Simulation summary

Measurements on unstrained CrSi2 (P6222) find a smallest direct gap of 0.67 eV (optical absorption). GW (G₀W₀@PBE) predicts that CrSi2 (P6422) (+2.4% uniaxial strain along [0001], other dimensions held) has a calculated minimum vertical band gap of 0.761 eV. Measurements on PbSnO3 (Fd-3m) find a band gap of 2.8 eV (powder, UV-vis diffuse reflectance). HSE06 gives lead metastannate (P4mm, no. 99) a calculated minimum vertical band gap of 3.594 eV. PBE+D4 gives Sb<sub>2</sub>SSeI<sub>2</sub> (Pmn2<sub>1</sub>, no. 31) a calculated minimum vertical band gap of 1.470 eV. PBE0@PBE predicts that In<sub>3</sub>GaTeSe<sub>3</sub> (Pm, no. 6) (-2.25% biaxial strain in the (001) plane) has a calculated minimum vertical band gap of 2.006 eV. B3LYP predicts that WMo3O12 (Pm) (+2.4% biaxial strain in the (001) plane, other dimensions held) has a calculated minimum vertical band gap of 4.211 eV. HSE06@PBE gives Mg2Br3I (P3m1) (+3% uniaxial strain along [11-20], other dimensions held) a calculated minimum vertical band gap of 3.908 eV. PBE predicts that bismuth trifluoride (P6<sub>3</sub>/mmc, no. 194) has a calculated minimum vertical band gap of 5.131 eV. HSE06@PBE gives Ga<sub>3</sub>P<sub>2</sub>N (Cmc2<sub>1</sub>, no. 36) a calculated minimum vertical band gap of 2.660 eV. Experimentally, unstrained AlAs (zincblende, F-43m) has a smallest direct gap of 3.0 eV. HSE06+SOC predicts that aluminum arsenide (F-43m, no. 216) (on the lattice of AlP) has a calculated minimum vertical band gap of 3.571 eV. HSE06@PBE predicts that Mo<sub>3</sub>WS<sub>5</sub>Se<sub>3</sub> (P3m1, no. 156) has a calculated minimum vertical band gap of 2.014 eV. PBE gives SnGeSi<sub>2</sub>O<sub>8</sub> (Pm, no. 6) a calculated minimum vertical band gap of 2.016 eV. Experimentally, unstrained HfSe2 (1T, P-3m1) has a smallest direct gap of 2.02 eV (reflectivity). vdW-DF2 gives 1T-hafnium diselenide (-0.5% biaxial strain in the (0001) plane) a calculated minimum vertical band gap of 1.437 eV. HSE06@PBE predicts that Ge<sub>3</sub>Si<sub>3</sub>N<sub>8</sub> (P-6, no. 174) (+3% biaxial strain in the (0001) plane) has a calculated minimum vertical band gap of 3.956 eV. PBE+U gives TiSiO4 (Cmmm) a calculated minimum vertical band gap of 1.463 eV. PBE predicts that HfMoO<sub>5</sub> (C2/m, no. 12) (-2.4% uniaxial strain along [100], other dimensions held) has a calculated minimum vertical band gap of 1.787 eV. PBE gives YInGaN<sub>3</sub> (C2/m, no. 12) a calculated minimum vertical band gap of 0.649 eV. r2SCAN0 gives Pb2SnTiO6 (Fm-3m) (-0.75% biaxial strain in the (001) plane) a calculated minimum vertical band gap of 5.282 eV. r2SCAN gives Pb2ZnSeTe2 (P3m1) (at 1.5 GPa) a calculated minimum vertical band gap of 1.173 eV. HSE06 gives cubic perovskite CsCdF3 (Pm-3m) (-0.8% biaxial strain in the (001) plane) a calculated minimum vertical band gap of 6.825 eV. GW (G₀W₀@PBE) predicts that BeCdNCl (P3m1, no. 156) (at 20 GPa) has a calculated minimum vertical band gap of 1.389 eV. PBE0@PBE gives Al4TeSe2S (P3m1) a calculated minimum vertical band gap of 2.730 eV. Experiment gives SiO2 (P42/mnm) at ambient pressure an optical gap of 8.75 eV (single crystal, 290 K, optical absorption threshold). LDA predicts that silica (I4<sub>1</sub>/amd, no. 141) (at 8 GPa) has a calculated minimum vertical band gap of 7.289 eV. HSE06@PBE predicts that RbNaHI (P4mm) (+1% uniaxial strain along [001]) has a calculated minimum vertical band gap of 4.594 eV. PBE0@PBE gives Ga<sub>3</sub>Al<sub>5</sub>As<sub>8</sub> (P3m1, no. 156) (-2.4% biaxial strain in the (11-20) plane) a calculated minimum vertical band gap of 2.115 eV. GW (G₀W₀@PBE) gives MgZn<sub>2</sub>S<sub>2</sub>Se (P3m1, no. 156) (at 4 GPa) a calculated minimum vertical band gap of 2.860 eV. In the lab, unstrained ZnTe (F-43m) shows a band gap of 2.26 eV. LDA predicts that sphalerite zinc telluride (+2% biaxial strain in the (001) plane) has a calculated minimum vertical band gap of 0.661 eV. PBE gives Y<sub>2</sub>InGaS<sub>6</sub> (P-6m2, no. 187) a calculated minimum vertical band gap of 0.314 eV. HSE06 predicts that TaSbO<sub>5</sub> (Pmmm, no. 47) has a calculated minimum vertical band gap of 2.788 eV. GW (G₀W₀@PBE) gives Al3As2Sb (Imm2) a calculated minimum vertical band gap of 1.705 eV. In experiments on MgZn3O4 (alloy, P63mc), the band gap is 3.83 eV (film, optical absorption). r2SCAN gives MgZn<sub>3</sub>O<sub>4</sub> (Pmm2, no. 25) (at 10 GPa) a calculated minimum vertical band gap of 1.832 eV. In experiments on unstrained Sc2O3 (Ia-3), the band gap is 6.0 eV (approximate). HSE06 gives scandium oxide (R-3c, no. 167) (-2% uniaxial strain along [0001]) a calculated minimum vertical band gap of 6.154 eV. LDA predicts that Sn<sub>3</sub>S<sub>5</sub>Se (P3m1, no. 156) (+1.5% biaxial strain in the (0001) plane, other dimensions held) has a calculated minimum vertical band gap of 0.919 eV.